compound, symmetry, system, method, remark, result, measured
ZrTiMo2Si4, Pmm2, -, PBEsol, -, electronic density of states near the Fermi level (within about 0.4 eV) 0.635 states/eV per atom, -
InBiTe, "Pnma, orthorhombic", "(010) surface, 6.7-Å-thick slab", LDA, doubtful: it includes the strain energy of another functional's geometry, surface energy 0.53 J m-2, -
RhCoNiAl3, "P3m1, trigonal", "In substituting for Al (next to 6 Al, 3 Co, 2 Ni and 3 Rh), 16.7% In doping", r2SCAN, doubtful, total spin magnetic moment of the cell 2.983 μB, -
MgScCrS4, "Imma, orthorhombic", "Hf substituting for Sc, 1 of 4 replaced", r2SCAN, doubtful, substitution energy E_sub 1.13 eV, -
ordered Hf0.8Ti0.2C, "I4/m, tetragonal", "(100) surface, 10.8-Å-thick slab", rev-vdW-DF2, doubtful: it includes the strain energy of another functional's geometry, surface energy 2.82 J m-2, -
Pd2Ni2Zn3, "R-3m, rhombohedral", "(10-11) surface, 7.0-Å-thick slab", PBEsol, -, electronic density of states near the Fermi level (within about 0.2 eV) 0.533 states/eV per atom, -
Ba2SrMg2As4, "C2/m, monoclinic", -, r2SCAN, -, density 4.588 g cm⁻³; mean NN distance 2.831 Å; cell parameter a 16.83 Å; lattice parameter b 4.605 Å; unit cell dimension c 7.117 Å; β (conventional cell) 111.2 °, -
AA-stacked graphite (carbon), -, "substitutional B dopant, 1 of 36 replaced", rev-vdW-DF2, doubtful, total spin magnetic moment of the cell 0.104 μB; maximum site-projected spin moment 0.006 μB, -
U2PN2, "P-3m1, trigonal", "Se substituting for P, 1 of 6 replaced", LDA, -, electronic density of states near the Fermi level (within about 0.4 eV) 1.846 states/eV per atom; degree of spin polarisation around E_F 25.38 %; total spin magnetic moment of the cell 8.103 μB; maximum site-projected spin moment 0.549 μB, -
anti-bixbyite magnesium nitride, -, "F substituting for N (site 1 of 2), 1 of 16 replaced", AK13, -, calculated largest energy gap near the Fermi level 1.539 eV; calculated E_gap (HOMO-LUMO) 1.539 eV, undoped Mg3N2 (Ia-3): band gap = 2.8 eV
SrRuFeGe2, I-4m2, "Ga substituting for Ge, 25% Ga", rMS-RPBEl, -, electronic density of states near the Fermi level (within about 0.4 eV) 0.506 states/eV per atom; degree of spin polarisation around E_F -21.54 %; total spin magnetic moment of the cell 4.305 μB; maximum site-projected spin moment 2.319 μB, -
Ti2SiN, P63/mmc, "Sn substituting for Si, 1 in 8", r²SCAN+SOC, -, substitution energy E_sub 0.98 eV, -